Simulation summary

formula	symmetry	system	measured	functional	remark	V/N [Å^3/atom]
Al<sub>2</sub>SeTe<sub>2</sub>	#166	-	-	PBE+D3(BJ)	-	24.6
Ag<sub>4</sub>AlVO<sub>6</sub> (silver aluminum vanadium oxide)	#22	-	-	SevenNet-l3i5 (machine-learned potential)	-	12.5
intermetallic Pt<sub>3</sub>Ni<sub>3</sub>Al<sub>2</sub>	#47	(001) biaxial strain, ε = +0.8%	-	EAM (force field)	-	13.5
intermetallic CoCu<sub>3</sub>Al<sub>3</sub>	#44	(100) biaxial strain, ε = +1.5%	-	MACE-MPA-0 (machine-learned potential)	-	13.0
Bi<sub>2</sub>Sb<sub>2</sub>P<sub>3</sub>Br<sub>3</sub>	#8	-	-	PBEsol	-	28.9
Ga<sub>3</sub>AlP<sub>2</sub>As<sub>2</sub>	#25	-	-	PBE	-	22.2
In<sub>3</sub>PAs<sub>2</sub>	#25	-	-	GFN1-xTB (tight binding)	-	27.5
W<sub>3</sub>MoS<sub>7</sub>Se	#156	(0001) biaxial strain, ε = +1%	-	GFN1-xTB (tight binding)	-	17.6
Sr2HfTiN4	C2/m	-	-	revPBE	-	14.0
Sc<sub>5</sub>InN<sub>6</sub> (scandium indium nitride)	#164	-	-	PBEsol	-	11.4
WMoS<sub>4</sub> (tungsten molybdenum sulfide)	#160	-	-	PET-OMat-S+D3(BJ) (machine-learned potential)	-	17.5
Sb<sub>2</sub>O<sub>3</sub>	#43	-	Sb2O3 (Fd-3m): volume 17.17 Å³/atom (diffraction)	r2SCAN+D3(BJ)-ATM	doubtful: it relaxed to a cell whose proportions differ from the given one's by over 8%	21.0
Hf	Im-3m	-	Hf (P63/mmc): volume 22.38 Å³/atom (diffraction)	PBE	-	22.3
Hf<sub>4</sub>VN<sub>3</sub> (hafnium vanadium nitride)	#194	-	-	PET-OMat-S (machine-learned potential)	-	13.6
InGa<sub>2</sub>As<sub>3</sub> (indium gallium arsenide)	#44	-	-	MACE-MPA-0 (machine-learned potential)	-	25.7
TaCoAl2	I4/mmm	-	-	PET-OMat-S (machine-learned potential)	not the ground state	14.8
LaAgBiSb (lanthanum silver bismuth antimonide)	#129	-	-	MACE-MPA-0 (machine-learned potential)	-	27.9
intermetallic FePtNi<sub>6</sub>	#123	(110) biaxial strain, ε = +1%	-	EAM (force field)	-	11.3
Hf<sub>3</sub>Ti<sub>5</sub>N<sub>8</sub> (hafnium titanium nitride)	#47	+1.6% uniaxial deformation along [100]	-	PBE	-	10.6
tetragonal BaTiO<sub>3</sub>	#99	-	volume 12.86 Å³/atom (diffraction)	LDA	-	12.3
B20 CoSi	-	-	-	PBEsol	-	10.6
10H-ZnS	P63mc	at 1.5 GPa	ZnS (10-layer polytype, P63mc) at ambient pressure: volume 19.76 Å³/atom (diffraction)	r2SCAN+D3(BJ)-ATM	-	19.0
SiGe<sub>7</sub>	#215	-	-	PET-OMAD-S (machine-learned potential)	-	22.4
In<sub>2</sub>TeS	#40	-	-	LDA	-	26.6